In the lab, SnSSe (alloy, P-3m1) shows a band gap of 1.59 eV (nanostructure, diffuse reflectance). According to PBEsol+D3(BJ), SnSSe [C2/m] has a theoretical bandgap energy of 0.66 eV.
According to optB88-vdW, the (001) surface plane of Ru2Rh [Cmcm] (6.4 Å thin film) has a theoretical bandgap energy of 0.00 eV.
Experimentally, BaGe2 (I41/amd) has a volume of 27.76 Å³/atom (diffraction). At the PBEsol level, BaGe2 [Fddd] shows an atomic volume of 27.3 A^3/atom.
At the r2SCAN+D3(BJ) level, ordered Hf0.5Zr0.5Se2 [P2/c] shows an atomic volume of 25.3 A^3/atom.
According to PBEsol, the (010) surface plane of Hf3P2 [Pnma] (5.3 Å thin film) has a DOS within ~0.2 eV of EF of 0.865 states/eV per atom.
According to r2SCAN, the (101) surface of β-BaZn2As2 [I4/mmm] (3.9 Å film) has an E_vac − E_CBM of 3.24 eV.
At the PBE level, a sheet of Pt2PBr [R3m] (3 layers) (remark: doubtful) shows an ionization potential of 5.24 eV.
At the PBE level, B_i^{0} in Cr2S3 [R-3] (30-site supercell) shows a theoretical gap between the highest occupied and lowest unoccupied levels of 0.028 eV.
According to PBEsol, BaAg2Ga [R-3m] has a DOS within ~0.2 eV of EF of 0.555 states/eV per atom and a mean magnitude of the group velocity on the Fermi surface of 5.630 10⁵ m/s.
According to r2SCAN, a neutral Y vacancy in AlB2-type YB2 [P6/mmm] (24-atom cell) has a mean outward relaxation of the nearest neighbours around the defect of 0.001 angstrom and a maximum displacement of a host atom from its unrelaxed position of 0.039 angstrom.
According to PW91, ordered Zr0.5Hf0.5Ge0.5Si0.5O4 [Pmmm] has a conduction-band effective mass of 0.32 m0.
At the PBE level, baddeleyite-type NbNO [P21/c] (remark: doubtful: it includes the strain energy of another functional's geometry) shows a formation energy of -1.72 eV/atom.
At the PBEsol level, FeCoB [Fmmm] shows a near-EF spin polarization of -21.16 % and a maximum spin magnetic moment on a single atom of 1.849 μ_B.
At the PBE+D3 level, a neutral Si vacancy in Sn7Si [P3m1] (32-atom cell, Si-rich) (remark: doubtful) shows a ΔEf of 0.52 eV.
As measured, bulk BP (zinc blende, F-43m) has a band gap of 2.0 eV. According to rev-vdW-DF2, a two-dimensional crystal of BP [P63/mmc] (layer count 3) has a theoretical bandgap energy of 0.19 eV.
According to LDA, the (010) surface plane of YVSi2 [Pmc21] (5.4 Å thin film) (remark: doubtful: it includes the strain energy of another functional's geometry) has a γ_surf of 1.83 J/m^2.